PBEsol gives Pd4S (P-421c) a cell volume per atom of 14.4 A^3/atom.

r²SCAN predicts that Y5ScP2As3Sb (Cm) has a cell volume per atom of 24.3 A^3/atom.

r²SCAN gives orthorhombic Sc2CoAs (Amm2, no. 38) a cell volume per atom of 17.3 A^3/atom.

MACE-MPA-0 (machine-learned potential) predicts that corundum-type Ti2O3 (R-3c) has a cell volume per atom of 10.6 A^3/atom. Experiment gives it a volume of 10.44 Å³/atom (diffraction).

r2SCAN+rVV10 predicts that cubic TiMnCoSn (F-43m, no. 216) has a cell volume per atom of 13.5 A^3/atom.

r²SCAN predicts that Be3HgMgZnTe6 (Cm) has a cell volume per atom of 27.4 A^3/atom.

PET-OMAD-S+D3(BJ) (machine-learned potential) gives orthorhombic In4GaN5 (Imm2, no. 44) a cell volume per atom of 14.3 A^3/atom.

PBEsol predicts that cubic FrKScAgCl6 (F-43m, no. 216) has a cell volume per atom of 27.2 A^3/atom.

r²SCAN gives monoclinic Ba2Mg2ScBi4 (C2/m, no. 12) a cell volume per atom of 33.1 A^3/atom.

r2SCAN+SOC gives monoclinic Sr2Zn2In3Ga3 (C2, no. 5) a cell volume per atom of 23.4 A^3/atom.

PET-MAD-S 1.6+D3(BJ) (machine-learned potential) gives trigonal Cs2PbF6 (P-3m1, no. 164) a cell volume per atom of 19.4 A^3/atom.

PET-OMat-S+D3(BJ) (machine-learned potential) predicts that monoclinic YSc2InN4 (P2/m, no. 10) has a cell volume per atom of 12.4 A^3/atom.

PBEsol gives triclinic B5P2AsSb2 (P1, no. 1) a cell volume per atom of 14.2 A^3/atom.

PBEsol gives RbICl6 (R-3m) a cell volume per atom of 30.3 A^3/atom.

r2SCAN+rVV10 predicts that SnGeHf2Br12 (C2/m) has a cell volume per atom of 31.5 A^3/atom.

MACE-MPA-0 (machine-learned potential) predicts that orthorhombic La4RuIr (Cmmm, no. 65) has a cell volume per atom of 32.9 A^3/atom.